We ran r2SCAN meta-GGA on CsCl-type LiAg [Pm-3m] (+1% biaxial strain in the (110) plane) and found that its calculated electronic band gap is 0.00 eV.
When Ga4P3As [P-4m2] is calculated with DFT (PBEsol), the lowest q = 0 optical phonon frequency ν_opt (minus sign if imaginary) is 73.53 cm-1, the κ_l,avg (300 K) is 40.99 W m-1 K-1, the 300 K lattice thermal conductivity (LTC) transverse to the c axis is 44.39 W m-1 K-1, the c-axis lattice thermal conductivity at 300 K is 34.19 W m-1 K-1 and the mean κ_lat of the monoisotopic crystal at T = 300 K is 42.46 W m-1 K-1.
When RhCu [P3m1] (on the lattice of AlCu) is calculated with DFT (PBEsol), the mean distance to the closest neighbouring atom is 2.574 Å and the ⟨d_NN⟩ (Rh site, 12-fold coordination) is 2.690 Å.
Measurements on BaO (Fm-3m) find a smallest direct gap of 3.98 eV (NaCl type, single crystal, 2 K, direct gap at X point). When rock-salt barium oxide is calculated with GW (G₀W₀@PBE), the calculated minimum direct band gap is 3.118 eV.
When TaZr2NbN4 [P-6m2, No. 187] is calculated with DFT (PBE) (remark: doubtful: it includes the strain energy of another functional's geometry), the enthalpy of formation is -1.57 eV atom⁻¹.
We ran r2SCAN meta-GGA on α-zirconium [P6_3/mmc, No. 194] and found that its density of states N(E) averaged over approximately E_F ± 0.2 eV is 0.840 states/eV per atom, its orientationally averaged unscreened plasma frequency is 4.043 eV, its Drude plasma frequency for light polarized in the basal plane is 3.908 eV, its intraband plasma energy for polarisation parallel to the c axis is 4.302 eV, its orientation-averaged ρλ product is 14.63 10⁻¹⁶ Ω m² and its (ρλ)_ab is 16.73 10⁻¹⁶ Ω m².
We ran r2SCAN meta-GGA on RuMo3N4 [P-6m2, No. 187] and found that its density of states N(E) averaged over approximately E_F ± 0.2 eV is 0.518 states/eV per atom.
Experimentally, CaO (Fm-3m) at ambient pressure has a volume of 13.95 Å³/atom (298 K, diffraction). When calcium oxide (CaO) (pressurized to 8 GPa) is calculated with DFT-LDA, the cell volume per atom is 12.4 A^3/atom.
In experiments on SiC (phase not stated), the Young's modulus is 450 GPa (ceramic, 298 K). In experiments on SiC (α, P63mc), the shear modulus is 171 GPa. We ran DFT (PBEsol) on silicon carbide (SiC) [P3m1, No. 156] and found that its G_VRH is 167.1 GPa, its Hill-averaged Young's modulus is 394.5 GPa, its elastic stiffness c11 is 478.9 GPa, its elastic stiffness c12 is 87.19 GPa and its elastic stiffness c13 is 54.34 GPa.
We ran DFT-LDA on hexagonal lanthanum oxysulfide (pressurized to 16 GPa) (remark: doubtful) and found that its average electron effective mass is 0.88 m_0.
We ran DFT (PBEsol) on AlBN2 [P3m1, No. 156] and found that its G_VRH is 141.5 GPa, its Hill-averaged Young's modulus is 357.6 GPa, its elastic stiffness c11 is 434.0 GPa, its elastic stiffness c12 is 161.9 GPa and its elastic stiffness c13 is 114.5 GPa.
Experimentally, unstrained ZnO (adamantine, P63mc) has an electron mobility of 200 cm²/(V s) (300 K, Hall mobility). We ran PBEsol on HSE06 bands + spin-orbit coupling on B3 zinc oxide (+1.2% [110] uniaxial strain) and found that its one-third of the trace of the electron mobility tensor at 300 K is 313.8 cm²/Vs, its electron mobility μ_e in the loading direction at T = 300 K is 322.3 cm²/Vs and its μ_n (⊥ stress, avg., 300 K) is 309.5 cm²/Vs.
When sodium azide (NaN3) [R-3m, No. 166] (pressurized to 2.5 GPa) is calculated with PBEsol+D3(BJ), the average electron effective mass is 1.39 m_0.
When beta-cristobalite silica [I-42d, No. 122] (pressurized to 8 GPa) is calculated with PBE+D3 (remark: doubtful), the hole effective mass m_h* harmonically averaged over directions is 4.830 m_0.
We ran PET-OMat-S (machine-learned potential) on TiWN2 [P-6m2, No. 187] and found that its lowest q = 0 optical phonon frequency ν_opt (minus sign if imaginary) is 217.1 cm-1.
We ran r2SCAN meta-GGA on Ta2MoN3 [P-6m2, No. 187] and found that its elastic stiffness c33 is 751.3 GPa, its elastic stiffness c44 is 170.2 GPa, its Poisson's ratio from the Hill-averaged bulk and shear moduli is 0.259, its longitudinal wave velocity of the polycrystalline aggregate is 6.950 km s⁻¹, its polycrystalline transverse sound velocity is 3.962 km s⁻¹ and its elastic-constant Debye temperature T_D is 597.5 K.